Simulation summary

formula; space group; system; functional; remark; result; observed
SnCr₂Te₄; I4₁/amd, No. 141; -; DFT (r2SCAN); -; "lattice constant a 8.447 Å; lattice constant c 11.95 Å"; -
NbVMoAl; Ama2; -; DFT (PBEsol); -; "density of states within about 0.4 eV of the Fermi level 1.129 states/eV per atom; energy of mixing from V2MoAl and Nb2MoAl in the Ama2 structure 38.83 meV/atom"; -
SrAg₂Zn₂(100) surface; P4/nmm, No. 129; 6.7 Å film; HISS; doubtful: it includes the strain energy of another functional's geometry; surface energy 0.71 J/m²; -
FrLiWO₄; I4̄, No. 82; neutral interstitial O (Oᵢ), 28-atom cell; HLE17; -; "net spin moment of the cell 2 μB; largest spin moment on one atom 1.559 μB"; -
Au2BrI; -; Cl substituting for I in a sheet, 1 in 9; vdW-DF-cx; doubtful; electron affinity 3.09 eV; -
Pb₃MgZnSn₃S₈; Cm, No. 8; -; DFT (PBEsol); -; "density 6.108 g/cm³; mean distance to the nearest neighbour 2.620 Å; lattice constant a 28.59 Å; lattice constant b 3.905 Å; lattice constant c 6.511 Å; β of the conventional cell 98.09 °"; -
MgTa2Pd9; P4/mmm; Mo substituting for Ta, 1 in 8; DFT (r2SCAN); -; substitution energy 1.90 eV; -
Ti₅Ge₃; P6₃/mcm, No. 193; Ti-site Lu (Lu_Ti) (15-fold site), 1 in 20; DFT (r2SCAN); -; "lattice constant a 7.573 Å; lattice constant c 5.232 Å; mean distance from the doped site to its 15 nearest neighbours 3.103 Å; change in volume per atom 1.732 %"; -
Al2AsSb; P3m1; (11-20) surface, 4.2 Å film; HSE12; -; electron affinity 3.47 eV; -
Mg₂Pd₃AuZn₁₀; Cm, No. 8; -; DFT (PBEsol); -; energy of formation -0.30 eV per atom; -
Sn₃Ge₄Se₂Te₅; Cm, No. 8; Ge-site Sb (Sb_Ge) (site 1 of 4), 25% Sb; hybrid DFT (HSE06); -; calculated gap between filled and empty levels 0.000 eV; -
La₂CrAl₃; P6₃/mmc, No. 194; Cr-site W (W_Cr), 1 in 6; hybrid DFT (HSE06); -; "density of states within about 0.4 eV of the Fermi level 0.476 states/eV per atom; spin polarisation near the Fermi level -0.96 %; net spin moment of the cell 16.42 μB; largest spin moment on one atom 3.939 μB"; -
Pt₅Al₃; Pbam, No. 55; Al-site Ni (Ni_Al) (next to 2 Al and 10 Pt), 1 in 12; DFT (PBEsol); -; substitution energy 1.92 eV; -
ScW; P4/nmm, No. 129; -; SOGGA; -; calculated band gap 0.00 eV; -
CoAl₃; Cmcm, No. 63; neutral missing Al atom (v_Al) (13-fold site), 24-atom cell; hybrid DFT (HSE06); doubtful: a missing or small moment may come from starting with too little spin, or none; density of states within about 0.4 eV of the Fermi level 0.256 states/eV per atom; -
CaMg₆La; P6̄m2, No. 187; -; r2SCAN-L; -; density of states within about 0.4 eV of the Fermi level 0.742 states/eV per atom; -
Pt₃Ir₂Al; Cmmm, No. 65; -; hybrid DFT (HSE06); -; volume 14.5 Å³ per atom; -
CsHO(100) surface; Pnma, No. 62; 8.8 Å film; DFT-LDA; -; ionization potential 3.92 eV; -
CsTiSeS₂(110) surface; P1̄, No. 2; 3.4 Å film; HSEsol; doubtful: the k-mesh, or the interpolation on it, may be too coarse; calculated smallest direct gap 0.485 eV; -
rock-salt NaCl; Fm-3m; -; MS2; -; volume 21.4 Å³ per atom; volume = 21.99 Å³/atom (293 K, diffraction)
InAl2P2As; P63mc; (10-10) surface, 6.9 Å film; hybrid DFT (HSE06); -; "mean distance to the nearest neighbour 2.392 Å; distance between the film's outermost nuclei 5.512 Å; shortest distance between two atoms 2.259 Å"; -
Nb2TiSe6; C2/m; sheet, 1 layer; rVV10; -; work function 5.15 eV; -
vacancy-ordered double perovskite cesium hexachlorotellurate(IV); -; (111) face, 6.0 Å film; optB88-vdW; -; ionization potential 6.27 eV; -
WRu₃CoSi₅(110) surface; P4mm, No. 99; 6.2 Å film; r2SCAN+rVV10; -; surface energy 1.79 J/m²; -